Calculated properties

rev-vdW-DF2 gives SbSeBr [Pnma, #62] a volume of 29 Å³/atom.
DFT (PBE) predicts that Zr2InC MAX phase has a volume of 19 Å³/atom.
r²SCAN+rVV10 gives LiAsF6 [R-3, #148] a volume of 11 Å³/atom.
rev-vdW-DF2 gives LuOI [P4/nmm] a volume of 23 Å³/atom. When LuOI (P4/nmm) is measured, the volume is 22.80 Å³/atom (293 K, diffraction).
r2SCAN meta-GGA gives Cs2RbBiF6 [P2_1/c, #14] a volume of 23 Å³/atom. When Cs2RbBiF6 (Fm-3m) is measured, the volume is 22.96 Å³/atom (diffraction).
r²SCAN+rVV10 gives LaH3 [Fm-3m] a volume of 11 Å³/atom.
r2SCAN meta-GGA gives NaYPd2As2 [P6_3/mmc, #194] a volume of 21 Å³/atom.
r2SCAN meta-GGA predicts that ZrNi2P2 [I4/mmm] has a volume of 13 Å³/atom.
r2SCAN meta-GGA predicts that Sr2ReO3N [Immm, #71] has a volume of 14 Å³/atom.
HSE06 hybrid DFT gives KHF2 [Pnnm] a volume of 17 Å³/atom. Experimentally, KHF2 (I4/mcm) has a volume of 13.68 Å³/atom (diffraction).
r2SCAN meta-GGA gives Ag5SbS4 [Cmc2_1, #36] a volume of 21 Å³/atom. In experiments on it, the volume is 21.06 Å³/atom (diffraction).
r²SCAN+rVV10 gives LiAuO2 [C2/m] a volume of 11 Å³/atom.
optB86b-vdW predicts that WMoTe4 [P-6m2, #187] has a volume of 26 Å³/atom.
DFT-LDA gives LaCuSi3 [I4mm] a volume of 17 Å³/atom.
r²SCAN+rVV10 gives CsSrBiCl6 [P312, #149] a volume of 37 Å³/atom.
r2SCAN meta-GGA predicts that AlSiCN [P3m1, #156] has a volume of 10 Å³/atom.